## RuIr (space group Cmmm)
PET-OMat-S (machine-learned potential) results
cell volume per atom: 14.7 Å^3/atom

## NaMgF3 (space group Cmcm), started as Cmc21
r2SCAN results
theoretical direct band gap: 7.914 eV

## L12 NbIr3, at 7.5 GPa
optB88-vdW results
DOS within ~0.2 eV of EF: 0.398 states/eV per atom
Fermi velocity averaged over the Fermi surface: 6.256 10⁵ m/s
shear modulus (VRH average): 214.3 GPa
VRH Young's modulus: 534.1 GPa
elastic modulus C11: 562.2 GPa
elastic modulus C12: 244.7 GPa

## ordered Mg0.5Cd0.5Ag (space group Fm-3m)
vdW-DF-C09 results
cell volume per atom: 18.0 Å^3/atom
experiment: volume = 18.29 Å³/atom (diffraction)

## O3-NaRuO2
PET-OMat-S+D3(BJ) (machine-learned potential) results
cell volume per atom: 10.7 Å^3/atom
experiment: volume = 10.84 Å³/atom (diffraction)

## Cu3IBr2 (space group P-3m1)
LDA results
cell volume per atom: 19.3 Å^3/atom

## PtAgCuAl (space group Pmmm)
PET-MAD-S 1.6 (machine-learned potential) results
cell volume per atom: 14.4 Å^3/atom

## GdFe4Al8 (space group I4/mmm), -2.4% biaxial strain in the (001) plane
PBEsol results
DOS within ~0.4 eV of EF: 0.596 states/eV per atom
spin polarization around the Fermi energy: -24.17 %
maximum site-projected spin moment: 6.898 μB
E(ε) − E(0): 16.73 meV per atom
mean in-plane normal stress in the tension-positive convention: -8.095 GPa

## CuGaSeTe (space group I2_12_12_1)
HSE06 results
theoretical direct band gap: 1.181 eV
experiment: CuGaSeTe (I-42d): band gap = 1.5 eV (film, optical transmittance and reflectance)

## LiBiO3 (space group R-3c), -3% biaxial strain in the (0001) plane, other dimensions held
HSE06@PBE results
theoretical direct band gap: 2.173 eV
experiment: unstrained LiBiO3 (Pccn): band gap = 1.63 eV

## ordered TiGa0.5Al0.5 (space group Cmmm), +1.5% uniaxial strain along [010]
r2SCAN results
theoretical band-gap energy: 0.00 eV

## Ni3PSn2Cl (space group R3m)
PBE results
DOS within ~0.2 eV of EF: 0.491 states/eV per atom

## ordered Ta0.75Nb0.25C (space group Cmmm)
SevenNet-l3i5 (machine-learned potential) results
cell volume per atom: 11.3 Å^3/atom

## ScAl3B2N6 (space group P3m1), at 4 GPa
PBE results
unit-cell parameter a: 2.997 angstrom
c: 14.75 angstrom
density ρ: 3.351 g cm⁻³
average nearest-neighbor distance: 1.742 angstrom
d_min(Al–first shell): 1.845 angstrom
longest Al bond length in the first coordination shell: 1.902 angstrom

## LiYTa (space group P6_3/mmc)
r2SCAN results
enthalpy of formation: 0.49 eV atom⁻¹

## NaYC2O6 (space group C2), -0.8% uniaxial strain along [100]
HSE06@PBE results
theoretical direct band gap: 6.832 eV